Computed values

Within PBE+D3(BJ), Bi2Te3 (R-3m) (+0.5% biaxial strain in the (0001) plane) is found to have an a of 4.405 Å, a lattice constant c of 29.97 Å, a density ρ of 7.921 g/cc, a mean distance to the closest neighbouring atom of 3.107 Å, a minimum distance from Te to its nearest neighbors of 3.073 Å and a longest Te–neighbour distance in the first coordination sphere of 3.241 Å. In the lab, unstrained Bi2Te3 (tellurobismuthite, Bi2Te2S type, R-3m) shows a density of 7.862 g/cm³ (298 K, X-ray diffraction). In the lab, unstrained Bi2Te3 (trigonal, R-3m) shows a = 4.38 Å.
CuGe2SnTe5 (P3m1) was studied in rev-vdW-DF2, where its a equals 4.150 Å, its lattice constant c equals 16.20 Å, its density ρ equals 6.637 g/cc and its mean distance to the closest neighbouring atom equals 2.857 Å.
In2SnTi12Tl (P-6m2) was studied in DFT-PBEsol, where its a equals 5.839 Å, its lattice constant c equals 9.464 Å, its density ρ equals 6.697 g/cc and its mean distance to the closest neighbouring atom equals 2.887 Å.
CsMn2P2 (I4/mmm) was studied in DFT-PBE, where its a equals 3.818 Å, its lattice constant c equals 14.79 Å, its density ρ equals 4.694 g/cc and its mean distance to the closest neighbouring atom equals 2.550 Å. Measurements on it find a = 4.074, c = 14.12 Å (10 K, X-ray powder diffraction).